[PET-OMAD-S (machine-learned potential)] GeSi2O6 (C222): volume per atom = 14.7 Å^3/atom
[DFT (LDA)] HfSSe (P2/m), +1.5% biaxial strain in the (100) plane: volume per atom = 22.5 Å^3/atom
[PBE+D3] Al5In (P2/m): volume per atom = 17.9 Å^3/atom
[PBE+D3(BJ)] Ga2AsBi (P-4m2): volume per atom = 27.3 Å^3/atom
[MACE-MPA-0+D3(BJ) (machine-learned potential)] sodium niobate (NaNbO3) (R3m), -0.8% uniaxial strain along [0001]: volume per atom = 12.8 Å^3/atom; vs measured: unstrained NaNbO3 (Pbcm): volume = 11.88 Å³/atom (diffraction)
[DFT-PBEsol] defect chalcopyrite cadmium thioaluminate (I-4), at 4 GPa: volume per atom = 20.4 Å^3/atom; vs measured: CdAl2S4 (I-4) at ambient pressure: volume = 22.82 Å³/atom (diffraction)
[DFT (LDA)] Pt7TiSi5Ge3 (Pm), +2.25% uniaxial strain along [100]: volume per atom = 15.4 Å^3/atom
[MACE-MPA-0 (machine-learned potential)] SnTiSr2O6 (P4/m): volume per atom = 12.9 Å^3/atom
[PET-MAD-S 1.6 (machine-learned potential)] AlSc2P3 (P-6m2), at 5 GPa: volume per atom = 17.7 Å^3/atom
[DFT-PBEsol] Rb2TlScBr6 (Fm-3m), at 8 GPa: volume per atom = 29.5 Å^3/atom
[MACE-MPA-0 (machine-learned potential)] Ni2CoSi6 (Immm): volume per atom = 13.2 Å^3/atom
[PET-OMat-S (machine-learned potential)] Ni5PtMn2 (Cmmm), +2% uniaxial strain along [100]: volume per atom = 12.0 Å^3/atom